Calculated properties

[PET-OMat-S (machine-learned potential)] NbTiSi4 (niobium titanium silicide) in C2/m, No. 12, ε_biax = +0.75% in the (001) plane: total energy per atom referenced to zero strain = 1.181 meV atom⁻¹, average in-plane normal stress (+ tensile, − compressive) = 1.694 GPa
[MACE-MPA-0 (machine-learned potential)] zinc-blende mercury monoxide: B_0 = 82 GPa; vs lab value: HgO (Pnma): bulk modulus 44 GPa (powder, high-pressure X-ray diffraction)
[GLLB-SC] Rb2TeCl6 in Fm-3m: calculated electronic band gap = 3.6 eV; vs lab value: optical gap 2.38 eV (300 K, diffuse reflectance)
[GGA-PBEsol] TaNb5C5 (tantalum niobium carbide) in Cm, No. 8: ΔH_f = -0.7 eV atom⁻¹
[rSCAN] V2NbN3 in P-6: V/N = 10 A^3/atom
[GGA-PBE] Zn6CN2Te in Pmn21, No. 31, ε_biax = +2.4% in the (100) plane: a-axis length = 9.792 Å, unit-cell parameter b = 6.256 Å, c = 6.624 Å, mass per unit volume = 4.582 g/cm³, mean nearest-neighbour distance = 1.984 Å, minimum first-shell distance around Zn = 1.914 Å
[GGA-PBEsol] α-caesium lead chloride: V/N = 36 A^3/atom; vs lab value: volume 35.22 Å³/atom (diffraction)
[PET-MAD-S 1.6 (machine-learned potential)] BaSrTi2O6 in Amm2, +1% uniaxial strain along [100]: V/N = 12 A^3/atom